{"formula": "AuSbS2", "sg": "P4mm, tetragonal", "xc": "PBE+D3(BJ)", "lattice parameter a [angstrom]": 4.888, "unit-cell parameter c [angstrom]": 3.604, "crystallographic density D_x [g/cm3]": 7.383, "average nearest-neighbor distance [angstrom]": 2.512, "shortest center-to-vertex distance in the Sb coordination polyhedron [angstrom]": 2.694, "largest Sb–ligand distance in the first coordination shell [angstrom]": 2.694}
{"formula": "Bi2CuSn", "sg": "C2/m", "case": "at 0.5 GPa", "xc": "DFT (PBEsol)", "lattice parameter a [angstrom]": 5.673, "unit cell dimension b [angstrom]": 4.038, "unit-cell parameter c [angstrom]": 8.994, "crystallographic density D_x [g/cm3]": 10.06, "average nearest-neighbor distance [angstrom]": 2.887}
{"formula": "CoNiGeSi", "sg": "Pmm2, orthorhombic", "xc": "r2SCAN meta-GGA", "lattice parameter a [angstrom]": 2.964, "unit cell dimension b [angstrom]": 3.360, "unit-cell parameter c [angstrom]": 4.764, "crystallographic density D_x [g/cm3]": 7.643, "average nearest-neighbor distance [angstrom]": 2.347, "shortest center-to-vertex distance in the Co coordination polyhedron [angstrom]": 2.368}
{"formula": "Mn2FeCo3Ni6", "sg": "Pmm2, orthorhombic", "case": "ε_biax = +0.8% in the (001) plane", "xc": "DFT (PBE)", "lattice parameter a [angstrom]": 3.575, "unit cell dimension b [angstrom]": 3.578, "unit-cell parameter c [angstrom]": 10.62, "crystallographic density D_x [g/cm3]": 8.497, "average nearest-neighbor distance [angstrom]": 2.499, "shortest center-to-vertex distance in the Mn coordination polyhedron [angstrom]": 2.491}
{"formula": "Sr2ZrTiO6", "sg": "P4mm, tetragonal", "xc": "DFT (PBEsol)", "lattice parameter a [angstrom]": 5.636, "unit-cell parameter c [angstrom]": 4.110, "crystallographic density D_x [g/cm3]": 5.219, "average nearest-neighbor distance [angstrom]": 2.079, "shortest center-to-vertex distance in the O coordination polyhedron [angstrom]": 1.813, "largest O–ligand distance in the first coordination shell [angstrom]": 2.102}
{"formula": "OsTcO6", "sg": "P4/mmm, tetragonal", "case": "uniaxially strained by +1% along [001]", "xc": "DFT (PBEsol)", "lattice parameter a [angstrom]": 5.273, "unit-cell parameter c [angstrom]": 3.763, "crystallographic density D_x [g/cm3]": 6.097, "average nearest-neighbor distance [angstrom]": 1.868, "shortest center-to-vertex distance in the Tc coordination polyhedron [angstrom]": 1.866, "largest Tc–ligand distance in the first coordination shell [angstrom]": 1.882}
{"formula": "LaCuS2", "sg": "P2_1/c, monoclinic", "case": "under 16 GPa pressure", "xc": "DFT (PBEsol)", "lattice parameter a [angstrom]": 5.881, "unit cell dimension b [angstrom]": 7.053, "unit-cell parameter c [angstrom]": 6.583, "crystallographic density D_x [g/cm3]": 6.540, "average nearest-neighbor distance [angstrom]": 2.350, "shortest center-to-vertex distance in the S coordination polyhedron [angstrom]": 2.200, "measured": "LaCuS2 (monoclinic, P21/c) at ambient pressure: density = 5.29 g/cm³ (single crystal, directly measured density); LaCuS2 (P21/c): a = 6.619, b = 7.31, c = 6.926 Å (diffraction, on the paper's own axes)"}
{"formula": "NdGaGe", "sg": "P-6m2, hexagonal", "xc": "DFT (PBE)", "remark": "not the ground state", "lattice parameter a [angstrom]": 4.260, "unit-cell parameter c [angstrom]": 4.356, "crystallographic density D_x [g/cm3]": 6.950, "average nearest-neighbor distance [angstrom]": 2.735}
{"formula": "Al3Ga3N4As2", "sg": "P3m1, trigonal", "case": "ε_biax = +2.4% in the (0001) plane", "xc": "DFT (PBEsol)", "lattice parameter a [angstrom]": 3.468, "unit-cell parameter c [angstrom]": 16.87, "crystallographic density D_x [g/cm3]": 4.686, "average nearest-neighbor distance [angstrom]": 2.004, "shortest center-to-vertex distance in the As coordination polyhedron [angstrom]": 2.326, "largest As–ligand distance in the first coordination shell [angstrom]": 2.480}
{"formula": "CdHgSSe", "sg": "R3m, rhombohedral", "xc": "DFT-LDA", "lattice parameter a [angstrom]": 4.196, "unit-cell parameter c [angstrom]": 20.52, "crystallographic density D_x [g/cm3]": 6.753, "average nearest-neighbor distance [angstrom]": 2.535}
{"formula": "Al3O4", "sg": "Imma, orthorhombic", "case": "under 3 GPa pressure", "xc": "DFT (PBE)", "lattice parameter a [angstrom]": 5.534, "unit cell dimension b [angstrom]": 6.061, "unit-cell parameter c [angstrom]": 8.081, "crystallographic density D_x [g/cm3]": 3.552, "average nearest-neighbor distance [angstrom]": 1.916, "shortest center-to-vertex distance in the Al coordination polyhedron [angstrom]": 1.885}
{"formula": "Zn6MoWN8", "sg": "Pm", "xc": "r2SCAN meta-GGA", "lattice parameter a [angstrom]": 5.311, "unit cell dimension b [angstrom]": 6.515, "unit-cell parameter c [angstrom]": 5.639, "crystallographic density D_x [g/cm3]": 6.674, "average nearest-neighbor distance [angstrom]": 1.928, "β (conventional cell) [degrees]": 90.02}
{"formula": "CoAuAl3", "sg": "P3m1, trigonal", "case": "uniaxially strained by -1% along [0001]", "xc": "DFT-LDA", "lattice parameter a [angstrom]": 4.102, "unit-cell parameter c [angstrom]": 5.025, "crystallographic density D_x [g/cm3]": 7.640, "average nearest-neighbor distance [angstrom]": 2.435, "shortest center-to-vertex distance in the Au coordination polyhedron [angstrom]": 2.491, "largest Au–ligand distance in the first coordination shell [angstrom]": 2.837}
{"formula": "Al7P2As5", "sg": "R3m", "case": "-1% biaxial strain in the (0001) plane", "xc": "DFT (PBE)", "lattice parameter a [angstrom]": 3.968, "unit-cell parameter c [angstrom]": 69.04, "crystallographic density D_x [g/cm3]": 3.310, "average nearest-neighbor distance [angstrom]": 2.426, "shortest center-to-vertex distance in the P coordination polyhedron [angstrom]": 2.386, "largest P–ligand distance in the first coordination shell [angstrom]": 2.413}
{"formula": "post-perovskite calcium iridate", "xc": "DFT (PBE)", "lattice parameter a [angstrom]": 3.209, "unit cell dimension b [angstrom]": 9.852, "unit-cell parameter c [angstrom]": 7.356, "crystallographic density D_x [g/cm3]": 8.005, "average nearest-neighbor distance [angstrom]": 2.087, "shortest center-to-vertex distance in the Ca coordination polyhedron [angstrom]": 2.326, "measured": "a = 3.143, b = 9.882, c = 7.302 Å (diffraction, on the paper's own axes)"}
{"formula": "VF2", "sg": "P42/mnm", "case": "+0.5% biaxial strain in the (001) plane", "xc": "DFT (PBE)", "lattice parameter a [angstrom]": 4.853, "unit-cell parameter c [angstrom]": 3.273, "crystallographic density D_x [g/cm3]": 3.832, "average nearest-neighbor distance [angstrom]": 2.100, "shortest center-to-vertex distance in the F coordination polyhedron [angstrom]": 2.100, "largest F–ligand distance in the first coordination shell [angstrom]": 2.110, "measured": "unstrained VF2 (P42/mnm): density = 3.96 g/cm³ (293 K); unstrained VF2 (rutile, P42/mnm): a = 4.804, c = 3.237 Å"}
{"formula": "perite (PbBiO2Cl)", "xc": "DFT (PBEsol)", "lattice parameter a [angstrom]": 5.613, "unit cell dimension b [angstrom]": 12.24, "unit-cell parameter c [angstrom]": 5.568, "crystallographic density D_x [g/cm3]": 8.393, "average nearest-neighbor distance [angstrom]": 2.473, "shortest center-to-vertex distance in the Cl coordination polyhedron [angstrom]": 3.249, "measured": "a = 5.627, b = 12.425, c = 5.575 Å (diffraction, on the paper's own axes), density = 8.16 g/cm³ (perite)"}
{"formula": "RuNbO4", "sg": "Cmmm, orthorhombic", "case": "uniaxially strained by -2.4% along [010]", "xc": "DFT (PBEsol)", "lattice parameter a [angstrom]": 6.475, "unit cell dimension b [angstrom]": 6.438, "unit-cell parameter c [angstrom]": 3.129, "crystallographic density D_x [g/cm3]": 6.569, "average nearest-neighbor distance [angstrom]": 1.982, "shortest center-to-vertex distance in the Ru coordination polyhedron [angstrom]": 1.969}
{"formula": "HfZrS4", "sg": "P-3m1, trigonal", "case": "uniaxially strained by -2.4% along [1-100]", "xc": "PBE+D3(BJ)", "lattice parameter a [angstrom]": 3.556, "unit-cell parameter c [angstrom]": 11.51, "crystallographic density D_x [g/cm3]": 5.169, "average nearest-neighbor distance [angstrom]": 2.527, "shortest center-to-vertex distance in the Zr coordination polyhedron [angstrom]": 2.535, "largest Zr–ligand distance in the first coordination shell [angstrom]": 2.552}
{"formula": "MnP-type NiSi", "sg": "Pnma", "xc": "DFT (PBEsol)", "lattice parameter a [angstrom]": 5.116, "unit cell dimension b [angstrom]": 3.353, "unit-cell parameter c [angstrom]": 5.506, "crystallographic density D_x [g/cm3]": 6.102, "average nearest-neighbor distance [angstrom]": 2.265, "shortest center-to-vertex distance in the Si coordination polyhedron [angstrom]": 2.265, "measured": "a = 5.15, b = 3.35, c = 5.6 Å (powder, X-ray diffraction, on the paper's own axes), density = 5.927 g/cm³ (X-ray)"}
{"formula": "HoFeIr2C2", "sg": "P-62m, hexagonal", "xc": "DFT (PBE)", "lattice parameter a [angstrom]": 8.468, "unit-cell parameter c [angstrom]": 3.549}
{"formula": "hexagonal pentamolybdenum trisilicide", "case": "uniaxially strained by -1% along [0001]", "xc": "r2SCAN meta-GGA", "lattice parameter a [angstrom]": 7.290, "unit-cell parameter c [angstrom]": 4.993, "crystallographic density D_x [g/cm3]": 8.151, "average nearest-neighbor distance [angstrom]": 2.506, "shortest center-to-vertex distance in the Mo coordination polyhedron [angstrom]": 2.496, "largest Mo–ligand distance in the first coordination shell [angstrom]": 3.088, "measured": "unstrained Mo5Si3 (Mn5Si3 type, P63/mcm): a = 7.27, c = 4.992 Å (stabilised with traces of carbon); unstrained Mo5Si3 (hexagonal, P63/mcm): density = 8.17 g/cm³ (stabilized by carbon)"}
{"formula": "Sr2TiNbO6", "sg": "I4/m, tetragonal", "case": "ε_biax = -3% in the (001) plane", "xc": "DFT (PBEsol)", "lattice parameter a [angstrom]": 5.412, "unit-cell parameter c [angstrom]": 8.117, "crystallographic density D_x [g/cm3]": 5.756, "average nearest-neighbor distance [angstrom]": 2.077, "shortest center-to-vertex distance in the Ti coordination polyhedron [angstrom]": 1.926, "largest Ti–ligand distance in the first coordination shell [angstrom]": 2.025}
{"formula": "YLuSi2O7", "sg": "C2/m", "case": "-1.5% biaxial strain in the (100) plane", "xc": "r2SCAN meta-GGA", "lattice parameter a [angstrom]": 10.58, "unit cell dimension b [angstrom]": 8.778, "unit-cell parameter c [angstrom]": 6.727, "crystallographic density D_x [g/cm3]": 5.158, "average nearest-neighbor distance [angstrom]": 1.732, "shortest center-to-vertex distance in the Y coordination polyhedron [angstrom]": 2.224}